{"formula": "WMoZn12", "sg": "R-3m", "case": "-4.5% biaxial strain in the (0001) plane", "xc": "PW91", "highest spin magnetic moment among all atomic sites [μ_B]": 0.073, "strain energy [meV per atom]": 60.90, "mean in-plane stress σ_∥ (positive = tensile) [GPa]": -14.49}
{"formula": "BaMnO3", "sg": "P63cm", "case": "+0.5% uniaxial strain along [0001]", "experiment": "BaMnO3 (P63cm): ordered moment 1.31 μB (for Mn, at 1.7 K, by neutron diffraction, on a powder)", "xc": "DFT (PBE)", "highest spin magnetic moment among all atomic sites [μ_B]": 2.665}
{"formula": "Cr3Mn3P2", "sg": "C2", "xc": "DFT (PBE)", "highest spin magnetic moment among all atomic sites [μ_B]": 1.560}
{"formula": "CsRb2MnF7", "sg": "P4/mbm", "xc": "DFT (r2SCAN)", "highest spin magnetic moment among all atomic sites [μ_B]": 2.820}